DFT results

We ran vdW-DF-C09 on VNiSi in P-62m (remark: not the ground state; doubtful: it includes the strain energy of another functional's geometry) and found that its ΔH<sub>f</sub> is -0.6 eV per atom.
When rock-salt SnTe ((110) in-plane biaxial strain of +1%) is calculated with revPBE, the volume is 34 Å³/atom. Experimentally, unstrained SnTe (Fm-3m) has a volume of 31.55 Å³/atom (diffraction).
When CsB<sub>2</sub>C<sub>6</sub> in Amm2 (under uniaxial strain of +1.6% in the [010] direction, other dimensions fixed) is calculated with WC (remark: doubtful: the k-mesh, or the interpolation on it, may be too coarse), the electronic density of states near the Fermi level (within about 0.2 eV) is 0.237 states/eV per atom.
We ran DFT-PBEsol on In<sub>3</sub>Ga<sub>2</sub>AlP<sub>6</sub> in C222 (same cell size and shape as In<sub>3</sub>Ga<sub>2</sub>AlAs<sub>6</sub>) and found that its Debye temperature Θ<sub>D</sub> from the average sound velocity is 345.4 K.
When RbCs2AsBr6 in #225 (+1.5% biaxial strain in the (001) plane) is calculated with HSE06@PBE, the calculated band-gap energy is 3.7 eV.
We ran RPBE on Nb2ZrCN2 in I4/mmm (on the lattice of Hf2ZrCN2) and found that its electronic density of states near the Fermi level (within about 0.2 eV) is 0.416 states/eV per atom.
We ran PBE+U on Rb<sub>4</sub>HgNi<sub>3</sub>F<sub>12</sub> in R-3m and found that its unit-cell parameter a is 6.145 angstrom and its unit-cell parameter c is 30.66 angstrom.
We ran DFT-PBE on ordered HgTe<sub>0.5</sub>S<sub>0.5</sub> in P4/mmm (at 1 GPa) and found that its electronic density of states near the Fermi level (within about 0.2 eV) is 0.425 states/eV per atom and its mean Fermi speed is 6.935 10⁵ m/s.
When Ta<sub>3</sub>NbN<sub>4</sub>O<sub>4</sub> in Cm ((001) in-plane biaxial strain of +1%) is calculated with DFT-PBEsol, the volume is 14 Å³/atom.
When As<sub>2</sub>S<sub>2</sub>Te in I4<sub>1</sub>md is calculated with HSE06@PBE, the calculated band-gap energy is 0.3 eV.
When a two-dimensional (2D) nanosheet of MoS<sub>2</sub> (same cell size and shape as MoSe<sub>2</sub>) is calculated with HSE06@PBE, the calculated band-gap energy is 1.5 eV.
We ran DFT-PBE on ordered Sn<sub>0.5</sub>Ge<sub>0.25</sub>Si<sub>0.25</sub> in R3m ((0001) in-plane biaxial strain of +1.2%) and found that its E<sub>strained</sub> − E<sub>unstrained</sub> is 2.822 meV per atom and its average of the two in-plane principal stresses (tension taken as positive) is 1.249 GPa.
We ran PBE+D3(BJ) on Hf<sub>3</sub>V<sub>2</sub>Se<sub>8</sub>Te<sub>2</sub> in P3m1 (+1.5% axial strain in the [1-100] direction) and found that its unit-cell parameter a is 3.662 angstrom, its unit-cell parameter c is 30.01 angstrom, its density ρ is 7.333 g/cm3, its nearest-neighbor distance averaged over all atoms is 2.626 angstrom, its minimum first-shell distance around V is 2.532 angstrom and its first-shell V bond distance (max.) is 2.560 angstrom.
When MgSiO3 in C2/m is calculated with DFT-PBEsol, the electron effective mass is 0.42 m_0.
When CuAu-ordered Ga<sub>0.5</sub>Al<sub>0.5</sub>N ((001) in-plane biaxial strain of +1%) is calculated with DFT-PBE, the unit-cell parameter a is 3.200 angstrom, the unit-cell parameter c is 4.414 angstrom, the density ρ is 4.583 g/cm3, the nearest-neighbor distance averaged over all atoms is 1.929 angstrom, the minimum first-shell distance around N is 1.913 angstrom and the first-shell N bond distance (max.) is 1.975 angstrom.
We ran CHGNet 0.3.0 (machine-learned potential) on ordered W<sub>0.5</sub>Mo<sub>0.5</sub>O<sub>3</sub> in P4cc ((100) in-plane biaxial strain of -1.5%) and found that its lowest q = 0 optical phonon frequency ν<sub>opt</sub> (minus sign if imaginary) is -127.6 cm-1.